Computed values

GW (G0W0@PBE) predicts that CdI2-type HfS2 (+2% uniaxial strain along [11-20], other dimensions held) has a calculated minimum direct band gap of 2.878 eV.

GGA-PBE gives a nanosheet of Hf3 S1 Se5 (+0.8% biaxial strain in its plane) a hole effective mass (harmonic mean over directions) of 0.200 m0, an energy difference ΔE with respect to the unstrained lattice of 0.885 meV atom⁻¹ and a mean in-plane stress (σxx + σyy)/2 (negative in compression) of 0.653 N/m.

DFT-LDA gives Hf1 O6 Pb2 Ti1 (Fm-3m) (+1% biaxial strain in the (001) plane) a hole effective mass (harmonic mean over directions) of 0.415 m0, an energy difference ΔE with respect to the unstrained lattice of 2.798 meV atom⁻¹ and a mean in-plane normal stress in the tension-positive convention of 3.802 GPa.

PET-OMat-S+D3(BJ) (machine-learned potential) predicts that Cl4 Mg1 Zn1 (P2/m) has a heat of formation of -1.75 eV/atom.

GGA-PBE predicts that Cs2CrS2 (Ibam) has a magnetic moment per atom of 0.80 μ_B/atom.

GGA-PBEsol gives Ge5 Si2 Sn1 (P3m1) (-1.5% uniaxial strain along [0001]) a mean density of states in a window of roughly ±0.2 eV centred on EF of 0.094 states/eV per atom.

GGA-PBEsol predicts that orthorhombic tridymite (SiO2) (C222_1) (+1.5% biaxial strain in the (001) plane) has a length of lattice vector a of 5.074 Å, a lattice constant b of 9.009 Å, a length of lattice vector c of 8.328 Å, a theoretical density of 2.097 g cm⁻³, an avg. NN distance rNN of 1.615 Å and a minimum distance from Si to its nearest neighbors of 1.610 Å. Experimentally, SiO2 (C2221) has a = 5.034, b = 8.755, c = 8.212 Å (diffraction, on the paper's own axes). Experimentally, unstrained SiO2 (α-tridymite, C2221) has a density of 2.26 g/cm³.

GGA-PBE predicts that FePtPdNi (P2/m) (+4.5% uniaxial strain along [100]) has a magnetic moment per atom of 1.14 μ_B/atom.

GGA-PBE gives As6 In10 P3 Sb1 (P1) (+3% shear strain between [001] and [100]) a calculated bandgap of 0.00 eV.

PBE+D3(BJ) predicts that BiScSeTe2 (R3m) has a second-order elastic constant C13 of 25.32 GPa, a second-order elastic constant C33 of 64.67 GPa and a second-order elastic constant C44 of 29.99 GPa.

GGA-PBE gives HfSiO4 (Cmmm) (+2.4% biaxial strain in the (100) plane) a calculated minimum direct band gap of 1.911 eV.

PET-OMat-S (machine-learned potential) predicts that Al1 Mn1 Rh1 Ta1 (F-43m) has a wavenumber of the lowest-lying optical phonon at the Brillouin zone centre (negative if imaginary) of 174.9 cm^-1.